Relaxed structures from a DFT study of interstitial Co in As2Se3 (P21/c)

They can include metastable forms and reference structures, such as a clean host or a free molecule. Learned potentials proposed many of the starting structures, and made any amorphous part.

A periodic cell (As24CoSe36, charge -1), relaxed in r2SCAN+rVV10 with forces of up to 0.12 eV/Å left:
61
Lattice="0 9.9959 0 0.1042 0 12.0943 12.9675 0 0.0064" pbc="T T T"
As 3.834 6.736 0.141
As 12.453 6.743 0.131
As 8.14 6.758 0.148
Se 0.19 8.784 1.209
Se 4.436 8.789 1.207
Se 8.806 8.813 1.188
Se 1.947 2.109 1.361
Se 6.183 2.057 1.467
Se 10.545 2.057 1.48
Se 2.148 5.774 1.726
Se 6.628 5.911 1.862
Se 10.946 5.901 1.86
Co 2.607 3.835 2.78
As 1.718 7.974 2.893
As 6.021 8.025 2.866
As 10.374 8.024 2.862
As 4.678 3.034 3.172
As 9.116 3.033 3.206
As 0.491 3.191 3.245
Se 8.491 0.907 4.166
Se 0.122 0.914 4.258
Se 4.23 0.855 4.251
Se 0.305 6.981 4.596
Se 4.628 6.997 4.585
Se 8.957 7.007 4.574
Se 6.298 3.824 4.865
Se 10.675 3.755 4.896
Se 2.125 3.911 5.011
As 2.757 1.696 5.945
As 11.457 1.686 5.871
As 6.994 1.779 5.889
As 6.017 8.241 6.19
As 10.361 8.223 6.188
As 1.698 8.252 6.184
Se 6.699 6.185 7.225
Se 11.016 6.173 7.241
Se 2.37 6.206 7.257
Se 4.206 2.942 7.528
Se 8.457 2.963 7.485
Se 12.766 2.96 7.515
Se 0.174 9.097 7.892
Se 4.518 9.078 7.914
Se 8.844 9.086 7.893
As 3.942 6.95 8.916
As 8.258 6.968 8.903
As 12.573 6.98 8.916
As 2.783 1.955 9.214
As 7.034 1.982 9.219
As 11.328 1.976 9.224
Se 2.184 4.098 10.146
Se 6.485 4.098 10.227
Se 10.719 4.088 10.218
Se 2.546 7.958 10.645
Se 6.848 7.974 10.626
Se 11.165 8.006 10.629
Se 4.341 1.183 10.896
Se 8.597 1.187 10.912
Se 12.902 1.231 10.916
As 0.644 3.296 11.874
As 4.921 3.255 11.932
As 9.221 3.237 11.961

A periodic cell (As24CoSe36, charge -2, atomic moments summing to 0.8 μB), relaxed in r2SCAN+rVV10 with forces of up to 0.13 eV/Å left:
61
Lattice="0 9.9959 0 0.1042 0 12.0943 12.9675 0 0.0064" pbc="T T T"
As 12.524 6.768 0.057
As 7.993 6.562 0.212
As 3.969 6.741 0.217
Se 8.923 8.988 1.119
Se 0.149 8.799 1.164
Se 4.494 8.838 1.252
Se 10.618 2.084 1.441
Se 6.265 1.903 1.476
Se 1.945 2.04 1.474
Se 6.455 5.56 1.731
Se 10.964 5.88 1.7
Se 2.332 5.904 1.852
Co 7.937 7.304 2.427
As 1.741 8.025 2.827
As 10.244 7.958 2.753
As 6.097 8.566 3.028
As 4.895 2.998 3.186
As 9.177 3.047 3.16
As 0.531 3.062 3.19
Se 8.607 0.91 4.169
Se 12.924 0.929 4.185
Se 4.246 0.916 4.267
Se 4.698 7.144 4.52
Se 0.322 7.04 4.551
Se 8.458 6.719 4.678
Se 10.727 3.832 4.839
Se 6.438 3.801 4.857
Se 2.067 3.885 4.864
As 7.095 1.724 5.881
As 2.721 1.829 5.925
As 11.38 1.764 5.879
As 10.017 8.113 6.011
As 1.75 8.223 6.154
As 6.035 8.17 6.228
Se 10.898 6.2 7.164
Se 2.355 6.196 7.257
Se 6.483 6.126 7.4
Se 8.487 2.935 7.497
Se 4.173 2.995 7.522
Se 12.774 2.986 7.495
Se 0.144 9.111 7.784
Se 8.718 9.016 7.915
Se 4.445 9.119 7.902
As 12.515 7.009 8.79
As 8.099 6.948 9.012
As 3.905 7.035 8.963
As 7.094 1.87 9.199
As 11.404 1.945 9.227
As 2.785 1.964 9.24
Se 6.549 4.003 10.218
Se 2.194 4.082 10.246
Se 10.806 4.068 10.207
Se 11.148 7.954 10.577
Se 2.503 7.966 10.704
Se 6.738 7.978 10.727
Se 4.334 1.17 10.917
Se 8.676 1.151 10.87
Se 12.983 1.188 10.905
As 9.276 3.243 11.921
As 0.66 3.252 11.943
As 5.045 3.216 11.964

A periodic cell (As24CoSe36, charge -2, atomic moments summing to 0.7 μB), relaxed in r2SCAN+rVV10 with forces of up to 0.13 eV/Å left:
61
Lattice="0 9.9959 0 0.1042 0 12.0943 12.9675 0 0.0064" pbc="T T T"
As 3.844 6.818 0.022
As 8.161 6.63 0.069
As 9.549 3.377 0.28
Se 8.956 8.626 1.098
Se 12.787 8.634 1.106
Se 4.513 8.83 1.129
Se 1.883 1.964 1.503
Se 6.27 1.997 1.517
Se 2.264 5.929 1.659
Se 10.569 1.744 1.797
Se 6.594 5.852 1.78
Se 10.86 5.371 2.123
As 1.58 8.018 2.637
As 10.418 7.679 2.781
As 6.093 7.994 2.763
As 0.516 2.897 3.218
As 4.821 2.941 3.235
As 9.143 2.82 3.392
Se 0.039 0.776 4.272
Se 4.274 0.85 4.284
Se 8.443 0.736 4.456
Se 8.832 6.891 4.521
Se 0.382 6.952 4.473
Se 4.663 6.997 4.475
Se 2.114 3.786 4.845
Se 6.368 3.749 4.93
Se 10.733 3.603 5.032
As 11.521 1.591 6.038
As 2.737 1.776 5.976
As 1.802 8.225 6.018
As 10.229 8.252 5.983
As 6.955 1.727 6.094
As 6.102 8.178 6.093
Se 10.963 6.239 7.033
Se 2.453 6.203 7.145
Se 6.671 6.143 7.223
Se 12.937 2.956 7.474
Se 4.119 2.996 7.602
Se 8.448 2.969 7.603
Se 0.275 9.124 7.663
Se 4.596 9.088 7.791
Se 8.795 9.079 7.797
As 12.546 7.01 8.676
As 3.989 7.01 8.834
As 8.302 6.962 8.841
As 11.4 2.119 9.221
As 2.65 2.06 9.336
As 7.283 1.96 9.49
Se 10.921 4.455 9.928
Se 2.102 4.208 10.263
Se 11.152 8.093 10.322
Se 6.545 4.082 10.372
Se 2.616 8.102 10.512
Se 6.931 7.978 10.593
Se 12.849 1.318 10.93
Se 4.262 1.233 10.954
Se 9.025 1.355 11.015
As 12.654 6.734 11.7
As 4.972 3.244 12.027
As 0.419 3.438 11.975
Co 11.563 4.79 12.045

A periodic cell (As24CoSe36, charge -3), relaxed in r2SCAN+rVV10:
61
Lattice="0 9.9959 0 0.1042 0 12.0943 12.9675 0 0.0064" pbc="T T T"
As 3.855 6.773 0.062
As 8.163 6.769 0.156
As 12.757 6.706 0.447
Se 4.403 8.831 1.2
Se 12.791 8.988 1.234
Se 8.866 8.776 1.253
Se 6.215 2.018 1.482
Se 1.886 2.083 1.457
Se 10.64 2.073 1.497
Se 2.706 5.379 1.631
Se 6.587 5.945 1.84
Se 11.149 5.854 2.058
Co 0.622 5.773 2.35
As 1.339 7.951 2.806
As 5.945 8.046 2.856
As 0.476 3.433 3.043
As 10.398 8.055 2.967
As 4.769 2.984 3.204
As 9.251 3.062 3.255
Se 4.131 0.861 4.157
Se 8.599 0.928 4.208
Se 0.133 0.643 4.566
Se 0.087 6.947 4.611
Se 4.55 6.987 4.562
Se 8.893 6.997 4.59
Se 2.058 3.865 4.809
Se 10.854 3.73 4.891
Se 6.355 3.794 4.867
As 2.51 1.709 5.804
As 7.054 1.761 5.912
As 11.522 1.623 5.969
As 5.973 8.195 6.178
As 10.319 8.186 6.189
As 1.512 8.288 6.198
Se 2.249 6.198 7.231
Se 10.861 6.137 7.287
Se 6.665 6.2 7.28
Se 4.158 2.925 7.418
Se 8.46 2.973 7.52
Se 12.817 2.996 7.569
Se 4.435 9.086 7.849
Se 8.723 9.153 7.785
Se 13.005 9.052 7.958
As 3.818 6.962 8.858
As 8.343 7.067 8.915
As 2.81 1.914 9.131
As 12.33 6.994 9.067
As 7.054 1.992 9.259
As 11.404 2.001 9.272
Se 2.307 4.034 10.15
Se 6.476 4.094 10.269
Se 10.779 4.123 10.284
Se 10.867 8.078 10.533
Se 2.45 7.949 10.632
Se 6.89 7.998 10.651
Se 4.372 1.103 10.826
Se 8.637 1.208 10.946
Se 12.958 1.212 10.92
As 4.886 3.165 11.923
As 0.747 3.286 11.89
As 9.292 3.255 11.996

A periodic cell (As24CoSe36, charge -1), relaxed in r2SCAN+rVV10 with forces of up to 0.16 eV/Å left:
61
Lattice="0 9.9959 0 0.1042 0 12.0943 12.9675 0 0.0064" pbc="T T T"
As 12.503 6.834 0.113
As 3.873 6.743 0.192
Co 7.208 4.533 0.384
Se 8.447 8.432 1.153
Se 4.597 8.774 1.204
Se 0.142 8.88 1.187
Se 6.29 2.305 1.421
Se 1.926 2.09 1.512
Se 10.583 1.933 1.627
Se 11.01 5.91 1.808
Se 2.263 5.951 1.861
Se 6.18 5.522 2.18
As 10.209 7.984 2.736
As 1.732 8.088 2.833
As 6.102 7.841 2.88
As 9.181 2.969 3.282
As 0.512 3.056 3.26
As 4.849 3.148 3.299
Se 4.319 0.92 4.201
Se 8.588 0.853 4.294
Se 12.943 0.927 4.271
Se 9.004 6.948 4.583
Se 0.332 7.087 4.565
Se 4.487 7.058 4.627
Se 2.105 3.834 4.918
Se 6.481 3.756 4.953
Se 10.726 3.802 4.956
As 2.784 1.753 5.906
As 7.048 1.679 6.005
As 11.43 1.77 5.996
As 5.956 8.25 6.136
As 10.413 8.25 6.109
As 1.756 8.269 6.188
Se 6.66 6.204 7.154
Se 11.109 6.237 7.212
Se 2.336 6.215 7.278
Se 8.455 2.935 7.59
Se 4.163 2.96 7.571
Se 12.804 3.014 7.594
Se 8.866 9.117 7.783
Se 4.529 9.089 7.929
Se 0.237 9.161 7.886
As 8.283 6.983 8.761
As 3.946 6.972 8.928
As 12.616 7.06 8.918
As 7.105 1.904 9.347
As 2.716 1.951 9.267
As 11.327 2.079 9.321
Se 10.765 4.223 10.247
Se 2.13 4.094 10.251
Se 6.496 4.155 10.334
Se 6.886 7.859 10.508
Se 11.209 8.081 10.614
Se 2.579 7.991 10.664
Se 4.263 1.216 10.97
Se 8.653 1.221 11.016
Se 12.899 1.248 10.976
As 8.389 6.413 11.844
As 4.816 3.377 11.943
As 0.604 3.291 11.996
As 9.243 3.349 12.075

A periodic cell (As24CoSe36, charge -2, atomic moments summing to 0.5 μB), relaxed in r2SCAN+rVV10 with forces of up to 0.12 eV/Å left:
61
Lattice="0 9.9959 0 0.1042 0 12.0943 12.9675 0 0.0064" pbc="T T T"
As 3.772 6.46 0.124
As 8.056 6.693 0.148
As 12.516 6.744 0.168
Co 2.68 4.059 0.295
Se 4.418 8.845 1.154
Se 8.775 8.753 1.154
Se 0.169 8.85 1.194
Se 6.235 2 1.526
Se 10.541 2.022 1.454
Se 1.999 2.114 1.534
Se 6.504 5.941 1.856
Se 10.974 5.913 1.871
Se 2.498 5.733 1.974
As 10.347 8.029 2.845
As 5.922 8.136 2.795
As 1.734 8.219 2.86
As 4.845 3.01 3.213
As 9.104 2.994 3.178
As 0.554 3.068 3.229
Se 4.25 0.893 4.246
Se 8.573 0.874 4.207
Se 12.922 0.941 4.216
Se 0.32 7.123 4.547
Se 8.943 7.024 4.574
Se 4.541 7.068 4.554
Se 2.107 3.846 4.911
Se 6.439 3.806 4.865
Se 10.667 3.804 4.858
As 2.77 1.785 5.939
As 7.064 1.757 5.926
As 11.351 1.764 5.909
As 10.359 8.206 6.203
As 1.696 8.286 6.182
As 5.956 8.25 6.168
Se 2.323 6.21 7.206
Se 6.647 6.189 7.197
Se 11.036 6.155 7.235
Se 4.205 3 7.494
Se 8.47 2.951 7.528
Se 12.749 2.961 7.533
Se 8.838 9.044 7.911
Se 0.17 9.095 7.926
Se 4.48 9.086 7.912
As 3.865 6.94 8.918
As 8.197 6.915 8.891
As 12.615 6.947 8.91
As 2.773 1.95 9.18
As 6.967 2.011 9.239
As 11.457 1.882 9.301
Se 10.699 4.008 10.197
Se 6.425 4.135 10.213
Se 2.273 4.244 10.154
Se 6.793 7.925 10.618
Se 2.458 7.853 10.661
Se 11.185 7.901 10.652
Se 4.29 1.128 10.814
Se 8.499 1.162 10.925
Se 0.153 1.29 10.918
As 9.205 3.208 11.942
As 0.634 3.507 11.9
As 4.818 3.216 11.981

A periodic cell (As48CoSe72, charge +3, atomic moments summing to 1.9 μB), relaxed in r2SCAN+rVV10:
121
Lattice="0.1042 9.9959 12.0943 -0.1042 9.9959 -12.0943 -12.9675 9.9959 -0.0064" pbc="T T T"
Se -2.517 12.032 -10.629
Se -6.442 15.889 -10.248
As -11.349 17.998 -9.269
As -3.932 13.03 -8.91
Se -4.516 10.912 -7.912
Se -0.196 10.903 -7.937
Se -8.46 17.027 -7.56
Se -12.732 17.014 -7.503
Se -6.7 13.788 -7.242
Se -2.361 13.809 -7.242
As -10.371 21.727 -6.252
As -6.015 11.746 -6.182
As -1.711 11.736 -6.227
As -11.31 18.259 -5.952
As -7.058 18.273 -6.009
As -2.732 8.247 -5.916
Se -2.05 6.205 -4.857
Se -10.585 16.221 -4.868
Se -2.068 16.17 -4.875
Se -6.682 16.224 -4.748
Se -8.984 12.973 -4.602
Se -4.618 13.004 -4.604
Se -0.319 12.989 -4.612
Se -8.997 22.955 -4.605
Se -8.535 19.224 -4.286
Se -4.232 9.083 -4.187
Se -4.301 19.042 -4.22
Se -12.831 19.099 -4.239
As -8.922 17.052 -3.346
As -4.815 6.965 -3.189
As -0.468 7.001 -3.216
As -4.888 16.956 -3.184
As -0.509 16.957 -3.19
As -10.544 22.036 -2.994
As -6.035 11.999 -2.88
As -1.714 11.959 -2.913
As -5.978 21.881 -2.858
As -10.366 11.989 -2.835
Se -10.956 14.114 -1.856
Se -6.596 14.114 -1.859
Se -2.219 14.054 -1.851
Se -10.991 24.12 -1.89
Se -2.305 4.104 -1.849
Se -6.231 7.962 -1.47
Se -1.837 8.044 -1.467
Se -1.936 17.94 -1.465
Se -10.627 18.03 -1.35
Se -6.215 18.001 -1.446
Se -8.99 21.049 -1.298
Se -8.762 11.212 -1.194
Se -4.462 11.198 -1.214
Se -0.135 11.178 -1.15
Se -4.431 21.177 -1.163
Se -0.14 1.203 -1.146
As -3.806 13.242 -0.167
As -12.474 23.271 -0.16
As -3.805 3.258 -0.129
As -12.457 13.264 -0.129
As -8.126 13.257 -0.14
As -8.25 23.108 -0.111
Co -10.806 19.992 -0.005
As -4.839 6.739 0.125
As -0.395 6.881 0.107
As -9.138 16.712 0.15
As -0.518 16.732 0.135
As -9.154 26.72 0.119
As -4.838 16.748 0.163
Se -8.504 8.793 1.142
Se -8.51 18.81 1.146
Se -4.213 8.812 1.159
Se -4.181 18.792 1.211
Se -12.848 28.772 1.183
Se -12.622 18.935 1.288
Se -10.985 21.954 1.34
Se -2.43 11.988 1.442
Se -11.049 12.032 1.453
Se -6.707 12.05 1.46
Se -6.808 21.944 1.463
Se -6.424 15.936 1.847
Se -10.656 25.868 1.846
Se -1.845 6.052 1.855
Se -10.622 15.863 1.879
Se -2.047 15.876 1.854
As -6.93 8.03 2.8
As -2.665 8.107 2.854
As -6.931 18.031 2.908
As -2.608 17.991 2.876
As -11.068 17.947 2.984
As -12.476 13.027 3.166
As -8.134 13.033 3.185
As -3.756 13.033 3.18
As -8.177 22.987 3.211
As -12.691 22.932 3.336
Se -8.715 10.903 4.157
Se -4.342 10.948 4.215
Se -8.781 20.885 4.228
Se -0.111 10.764 4.282
Se -4.006 7.007 4.562
Se -12.615 17.028 4.595
Se -8.324 17 4.608
Se -4.027 16.986 4.6
Se -1.962 13.765 4.743
Se -10.913 13.803 4.848
Se -6.575 13.819 4.871
Se -11.027 23.763 4.857
As -5.914 11.772 5.899
As -10.302 21.724 5.942
As -1.587 11.716 6.006
As -2.624 8.222 6.19
As -11.24 18.256 6.242
As -6.932 18.253 6.223
Se -10.594 16.185 7.236
Se -6.282 16.18 7.238
Se -4.533 12.987 7.528
Se -0.184 12.961 7.556
Se -12.79 19.086 7.926
Se -8.448 19.085 7.933
As -9.03 16.961 8.918
As -1.61 11.962 9.29
Se -6.694 13.94 10.235
Se -10.457 17.955 10.631

A periodic cell (As48CoSe72, charge +1, atomic moments summing to 1.9 μB), relaxed in r2SCAN+rVV10:
121
Lattice="0.1042 9.9959 12.0943 -0.1042 9.9959 -12.0943 -12.9675 9.9959 -0.0064" pbc="T T T"
Se -2.522 12.023 -10.633
Se -6.44 15.901 -10.235
As -11.362 18.02 -9.253
As -3.932 13.025 -8.909
Se -4.513 10.906 -7.911
Se -0.208 10.903 -7.92
Se -12.764 17.015 -7.519
Se -8.447 17.015 -7.523
Se -6.674 13.793 -7.237
Se -2.368 13.807 -7.231
As -6.017 11.746 -6.181
As -1.719 11.741 -6.201
As -10.363 21.733 -6.219
As -2.731 8.246 -5.917
As -11.356 18.247 -5.936
As -7.051 18.25 -5.931
Se -2.076 6.199 -4.861
Se -10.689 16.204 -4.869
Se -6.441 16.196 -4.863
Se -2.06 16.185 -4.874
Se -8.954 12.972 -4.586
Se -4.618 12.975 -4.581
Se -0.319 12.98 -4.594
Se -8.974 22.966 -4.601
Se -4.236 9.087 -4.187
Se -12.868 19.092 -4.212
Se -8.564 19.13 -4.212
Se -4.241 19.07 -4.198
As -4.816 6.969 -3.19
As -0.494 6.984 -3.205
As -9.11 17.01 -3.23
As -4.836 16.953 -3.206
As -0.501 16.96 -3.187
As -1.679 11.94 -2.867
As -10.356 11.967 -2.852
As -6.026 11.966 -2.854
As -6.023 21.904 -2.859
As -10.469 22.015 -2.943
Se -2.31 4.091 -1.863
Se -10.951 14.088 -1.865
Se -6.615 14.085 -1.861
Se -10.973 24.127 -1.889
Se -2.241 14.046 -1.845
Se -6.227 7.97 -1.465
Se -1.855 8.025 -1.456
Se -6.233 17.975 -1.482
Se -1.918 17.963 -1.468
Se -10.628 17.932 -1.425
Se -0.15 1.195 -1.177
Se -8.783 11.186 -1.185
Se -4.454 11.186 -1.183
Se -8.954 21.114 -1.23
Se -4.454 21.178 -1.177
Se -0.094 11.202 -1.107
As -3.814 3.249 -0.14
As -12.466 13.246 -0.145
As -8.131 13.237 -0.143
As -3.797 13.233 -0.137
As -8.207 23.184 -0.12
As -12.454 23.313 -0.144
Co -10.799 19.989 0.001
As -4.831 6.748 0.136
As -0.438 6.803 0.116
As -9.159 16.666 0.135
As -4.849 16.756 0.133
As -0.516 16.75 0.138
As -9.147 26.737 0.134
Se -8.553 18.784 1.1
Se -8.496 8.801 1.173
Se -4.191 8.81 1.173
Se -4.193 18.803 1.18
Se -12.656 18.869 1.22
Se -12.83 28.797 1.173
Se -10.983 22.05 1.415
Se -11.07 12.019 1.456
Se -6.728 12.025 1.464
Se -2.413 12.013 1.478
Se -6.79 21.962 1.452
Se -6.405 15.943 1.842
Se -1.913 5.995 1.861
Se -10.641 15.854 1.88
Se -2.032 15.904 1.857
Se -10.662 25.895 1.854
As -6.931 8.027 2.847
As -2.619 18.023 2.85
As -2.621 8.084 2.854
As -11.145 17.965 2.934
As -6.968 18.048 2.864
As -12.484 13.023 3.176
As -8.145 13.027 3.183
As -3.81 13.035 3.202
As -12.502 22.973 3.22
As -8.151 23.004 3.201
Se -8.736 10.905 4.168
Se -4.404 10.918 4.193
Se -0.082 10.858 4.208
Se -8.746 20.892 4.201
Se -3.991 7.03 4.565
Se -12.641 17.015 4.592
Se -8.327 17.007 4.591
Se -4.028 17.015 4.577
Se -10.918 13.798 4.856
Se -6.585 13.803 4.87
Se -2.205 13.793 4.859
Se -10.923 23.78 4.859
As -5.936 11.746 5.902
As -1.595 11.739 5.927
As -10.257 21.736 5.925
As -2.604 8.246 6.188
As -11.25 18.249 6.208
As -6.927 18.247 6.197
Se -10.591 16.189 7.228
Se -6.276 16.182 7.227
Se -4.549 12.962 7.525
Se -0.198 12.972 7.519
Se -12.773 19.082 7.916
Se -8.439 19.085 7.917
As -9.025 16.964 8.908
As -1.611 11.965 9.243
Se -6.628 13.997 10.228
Se -10.44 17.968 10.627

A periodic cell (As48CoSe72, charge -1), relaxed in r2SCAN+rVV10:
121
Lattice="0.1042 9.9959 12.0943 -0.1042 9.9959 -12.0943 -12.9675 9.9959 -0.0064" pbc="T T T"
Se -2.515 12.013 -10.636
Se -6.445 15.901 -10.249
As -11.357 18.002 -9.288
As -3.917 13.032 -8.914
Se -4.506 10.913 -7.914
Se -0.203 10.882 -7.894
Se -12.758 16.969 -7.579
Se -8.48 17 -7.521
Se -2.339 13.811 -7.252
Se -6.666 13.811 -7.231
As -6.018 11.755 -6.191
As -1.71 11.764 -6.184
As -10.353 21.726 -6.169
As -2.714 8.221 -5.954
As -11.4 18.239 -5.972
As -7.135 18.228 -5.866
Se -2.07 6.196 -4.879
Se -2.076 16.184 -4.891
Se -10.759 16.239 -4.834
Se -6.522 16.184 -4.811
Se -8.943 12.969 -4.588
Se -4.634 12.991 -4.584
Se -0.308 13.006 -4.594
Se -8.965 22.964 -4.57
Se -12.998 19.15 -4.359
Se -4.217 9.097 -4.225
Se -8.651 19.143 -4.169
Se -4.273 19.058 -4.214
As -4.776 6.981 -3.213
As -0.477 7.069 -3.223
As -4.87 16.946 -3.212
As -0.498 16.973 -3.24
As -9.385 17.138 -3.015
As -10.346 11.947 -2.869
As -6.024 11.958 -2.858
As -1.717 12.008 -2.866
As -6.046 21.949 -2.85
As -10.373 21.951 -2.837
Se -2.298 4.068 -1.868
Se -2.332 14.116 -1.861
Se -10.942 24.091 -1.869
Se -10.914 14.06 -1.846
Se -6.632 14.061 -1.843
Se -10.971 18.333 -1.583
Se -6.202 7.974 -1.486
Se -1.865 7.993 -1.47
Se -6.241 17.935 -1.459
Se -1.906 17.982 -1.51
Se -0.138 1.173 -1.194
Se -8.774 11.142 -1.208
Se -4.45 11.183 -1.185
Se -0.172 11.227 -1.178
Se -4.47 21.174 -1.183
Se -8.814 21.185 -1.147
As -3.811 3.24 -0.146
As -12.425 13.211 -0.13
As -8.139 13.187 -0.132
As -3.821 13.24 -0.135
As -8.131 23.247 -0.135
As -12.463 23.279 -0.143
As -0.446 6.51 -0.008
As -4.809 6.755 0.128
As -4.791 16.735 0.111
As -0.51 16.749 0.086
As -9.137 26.743 0.088
As -9.239 16.502 0.222
Co -11.412 17.373 0.513
Se -8.48 18.64 1.117
Se -4.139 18.794 1.147
Se -12.818 28.789 1.135
Se -8.497 8.794 1.165
Se -4.154 8.795 1.18
Se 0.006 8.998 1.221
Se -11.059 11.929 1.464
Se -6.731 11.97 1.474
Se -2.412 12.028 1.472
Se -6.738 22.01 1.461
Se -11.053 22.087 1.466
Se -1.94 5.9 1.847
Se -2.006 15.893 1.816
Se -10.66 25.889 1.797
Se -6.225 15.866 1.872
Se -10.601 15.729 1.993
As -2.544 8.015 2.827
As -6.893 17.995 2.805
As -2.595 18.002 2.835
As -11.314 18.222 2.751
As -6.943 8.012 2.858
As -12.451 12.985 3.176
As -8.142 12.992 3.189
As -3.832 13.022 3.199
As -8.133 23.027 3.191
As -12.461 23.067 3.203
Se -8.738 10.882 4.199
Se -4.407 10.898 4.193
Se -0.093 10.944 4.193
Se -8.726 20.905 4.171
Se -12.694 17.05 4.49
Se -8.311 17.023 4.547
Se -4.023 16.988 4.533
Se -4.029 7.019 4.559
Se -10.896 13.775 4.86
Se -6.587 13.785 4.867
Se -2.284 13.823 4.876
Se -10.882 23.811 4.884
As -5.926 11.731 5.912
As -1.6 11.772 5.915
As -10.231 21.739 5.899
As -11.29 18.236 6.087
As -6.9 18.226 6.145
As -2.641 8.233 6.156
Se -10.627 16.196 7.162
Se -6.249 16.185 7.211
Se -4.536 12.96 7.517
Se -0.199 12.983 7.52
Se -12.772 19.087 7.848
Se -8.432 19.075 7.852
As -9.048 16.962 8.832
As -1.601 11.947 9.232
Se -6.518 14.079 10.229
Se -10.433 17.971 10.578

A periodic cell (As48CoSe72, atomic moments summing to 1.1 μB), relaxed in r2SCAN+rVV10:
121
Lattice="0.1042 9.9959 12.0943 -0.1042 9.9959 -12.0943 -12.9675 9.9959 -0.0064" pbc="T T T"
Se -2.536 11.943 -10.598
Se -6.473 15.87 -10.268
As -11.36 18.023 -9.251
As -3.954 12.963 -8.887
Se -4.524 10.852 -7.863
Se -0.196 10.901 -7.883
Se -8.49 16.984 -7.557
Se -12.779 17.009 -7.539
Se -6.7 13.766 -7.236
Se -2.401 13.782 -7.215
As -6.055 11.728 -6.163
As -1.711 11.745 -6.164
As -10.323 21.706 -6.189
As -7.087 18.218 -5.965
As -2.73 8.195 -5.945
As -11.388 18.23 -5.929
Se -6.427 16.155 -4.966
Se -2.056 6.165 -4.87
Se -10.733 16.184 -4.878
Se -2.003 16.194 -4.907
Se -8.99 12.963 -4.574
Se -4.678 12.984 -4.552
Se -0.326 12.986 -4.561
Se -8.947 22.939 -4.568
Se -4.242 19.063 -4.275
Se -4.237 9.066 -4.229
Se -12.908 19.092 -4.22
Se -8.564 19.072 -4.219
As -4.814 16.916 -3.335
As -4.837 6.954 -3.223
As -0.502 6.98 -3.202
As -9.144 16.957 -3.214
As -0.457 17.001 -3.22
As -10.431 11.947 -2.873
As -6.077 11.996 -2.813
As -1.746 11.994 -2.837
As -10.372 21.94 -2.849
As -6.042 21.892 -2.815
Se -10.985 14.078 -1.867
Se -10.942 24.068 -1.856
Se -2.333 4.046 -1.833
Se -2.335 14.124 -1.841
Se -6.664 14.151 -1.719
Se -6.176 17.811 -1.553
Se -6.236 7.961 -1.487
Se -1.93 7.98 -1.492
Se -10.534 17.971 -1.483
Se -1.853 18.025 -1.5
Se -0.145 1.179 -1.162
Se -8.863 11.162 -1.192
Se -4.516 11.17 -1.195
Se -0.182 11.202 -1.17
Se -8.821 21.153 -1.162
Se -4.483 21.105 -1.133
As -8.356 13.256 -0.154
As -4.595 16.466 -0.218
As -3.827 3.173 -0.104
As -12.49 13.236 -0.124
As -3.803 13.198 -0.118
As -12.46 23.241 -0.134
As -8.14 23.203 -0.126
As -4.847 6.732 0.114
As -0.521 6.758 0.105
As -9.16 16.709 0.126
As -0.481 16.781 0.104
As -9.163 26.757 0.117
Co -5.634 14.542 0.489
Se -12.854 18.807 1.147
Se -8.496 8.808 1.174
Se -4.202 8.783 1.163
Se -4.462 18.449 1.172
Se -8.422 18.729 1.161
Se -12.822 28.812 1.184
Se -6.753 12.229 1.407
Se -11.073 12.027 1.485
Se -2.455 12.002 1.515
Se -11.084 22.002 1.472
Se -6.76 21.965 1.477
Se -2.024 5.884 1.822
Se -10.735 15.901 1.82
Se -1.982 15.865 1.809
Se -10.671 25.903 1.838
Se -6.834 15.532 2.15
As -6.943 7.988 2.84
As -2.608 8.002 2.815
As -2.736 17.943 2.78
As -11.257 18.036 2.8
As -6.915 17.845 2.852
As -12.478 13.031 3.224
As -3.871 13.017 3.25
As -12.489 23.018 3.197
As -8.168 22.986 3.192
As -8.184 13.092 3.284
Se -8.695 10.877 4.188
Se -4.424 10.864 4.207
Se -0.105 10.896 4.191
Se -8.751 20.869 4.192
Se -3.997 6.987 4.545
Se -12.645 17.027 4.545
Se -4.021 16.918 4.585
Se -8.464 17.058 4.645
Se -6.536 13.745 4.922
Se -10.892 13.783 4.895
Se -2.283 13.787 4.901
Se -10.919 23.79 4.867
As -1.617 11.727 5.922
As -10.262 21.732 5.899
As -5.941 11.665 5.954
As -2.598 8.232 6.127
As -11.246 18.251 6.147
As -7.008 18.247 6.172
Se -10.644 16.201 7.233
Se -6.332 16.198 7.224
Se -4.543 12.911 7.547
Se -0.235 12.958 7.533
Se -12.773 19.116 7.857
Se -8.48 19.095 7.928
As -9.063 16.967 8.9
As -1.631 11.929 9.262
Se -6.509 14.029 10.254
Se -10.465 17.987 10.625
